DFT results

When Al2 La1 O6 Ti1 in P4/nbm is calculated with MACE-MPA-0 (machine-learned potential) (remark: without LO-TO splitting), the highest phonon wavenumber at q = 0 (without LO–TO splitting) is 940 cm-1. When Al1 Na1 Si1 in P4/nmm is calculated with r²SCAN (remark: without LO-TO splitting), the highest phonon wavenumber at q = 0 (without LO–TO splitting) is 413 cm-1. We ran DFT-LDA on marcasite FeS₂ (remark: without LO-TO splitting) and found that its highest phonon wavenumber at q = 0 (without LO–TO splitting) is 494 cm-1. As measured, it has a highest zone-centre phonon of 455 cm⁻¹ (Raman scattering). We ran GGA-PBEsol on Li2 Nb1 O6 Sb1 in R3̄ (remark: without LO-TO splitting) and found that its highest phonon wavenumber at q = 0 (without LO–TO splitting) is 822 cm-1.